First-principles data

compound	space group	case	theory	calculated bandgap energy [eV]	experiment
Ga2Ru	Fddd	-	MN12-SX	0.7	optical gap 0.85 eV (298 K)
Ti3ScN4	Pm-3m	lattice parameters set to ScHf3N4 values	HSE	0.0	-
PbCaSr2Te4	P2/m	uniaxially strained by +1.5% along [001], zero transverse strain	GW (G₀W₀@r2SCAN)	3.0	-
SnSeS4	P2/m	under 2 GPa pressure	r²SCAN	1.1	-
Nb2C	Pnnm	-	HSE	0.0	NbC0.5 (alloy, orthorhombic): band gap 0 eV (a metal, no gap)
AlGa4Sb5	Imm2	-	HSE	1.0	Al0.2Ga0.8Sb (alloy, F-43m): band gap 0.94 eV (300 K, cast ingot, p-type 8.6e17 to 2.8e18 cm-3, optical)
Mg2SeTe	R-3m	-	HSE	1.1	-
MnW3	Cmmm	-	HSE03	0.0	-
AuPtCa2P2	P-6m2	-	HISS+SOC	0.0	-
ScBrI2	C2/m	-	HSE06+D3	2.3	-
Ca6AlGa3As8	P1	-	HSE	1.4	-
RbGdS2	R-3m	-	B1WC	2.9	RbGdS2 (R-3m): band gap 3.86 eV (doped, band edge in photoluminescence excitation)
Pb7HgTe8	Pmmm	-	B1WC	0.7	-
wurtzite CdSe	-	(10-10) in-plane biaxial strain of +2%	TPSS	0.6	unstrained CdSe (α, P63mc): band gap 1.74 eV (298 K)
Mg2GeO4	Imma	under 16 GPa pressure	HSE	5.4	Mg2GeO4 (spinel, Fd-3m): optical gap 5.1 eV (film, spectroscopic ellipsometry)
WMgS4	P2/c	(100) in-plane biaxial strain of -4.5%	LDA	0.0	-